Nb$_2$LiKO$_6$ (space group R3) by GGA-PBEsol (remark: doubtful) → energy of formation -2.57 eV/atom
Nb$_2$Li$_{16}$N$_8$O (space group R$\bar{3}$) by RPBE (remark: doubtful: it includes the strain energy of another functional's geometry) → energy of formation -0.77 eV/atom
pyrite-type nickel diarsenide (space group Pa$\bar{3}$) by GGA-PBEsol → energy of formation -0.29 eV/atom
In$_2$Zn$_4$AgCuSe$_8$ (space group Amm2) by optB88-vdW (remark: doubtful: it includes the strain energy of another functional's geometry) → energy of formation -0.54 eV/atom
HfSbCl (space group P3m1) by LDA (remark: doubtful: it includes the strain energy of another functional's geometry) → energy of formation -0.98 eV/atom
cubic strontium disilicide by r²SCAN → energy of formation -0.42 eV/atom; vs experimental value: SrSi2 (I41/amd): formation enthalpy -120.9 kJ/mol (298 K, Knudsen effusion mass spectrometry and weight loss)
GaIn$_2$AlTe$_4$ (space group I422) by PET-OMat-S (machine-learned potential) → energy of formation -0.14 eV/atom
WNbSi$_4$ (space group P2$_1$/m) by GGA-PBEsol → energy of formation -0.51 eV/atom
Ag3In4Sb (space group Pm) by LDA (remark: doubtful: it includes the strain energy of another functional's geometry) → energy of formation 0.04 eV/atom
Cu$_7$Ag$_2$Au$_3$ (space group P$\bar{4}$m2) by PET-OMat-S (machine-learned potential) → energy of formation -0.01 eV/atom
ordered ZrSe$_{1.5}$Te$_{0.5}$ (space group Cm) by PBE+D3(BJ) → energy of formation -1.22 eV/atom
ordered Si$_{0.25}$Ge$_{0.75}$O$_2$ (space group C2) by GGA-PBEsol (remark: doubtful: it includes the strain energy of another functional's geometry) → energy of formation -1.83 eV/atom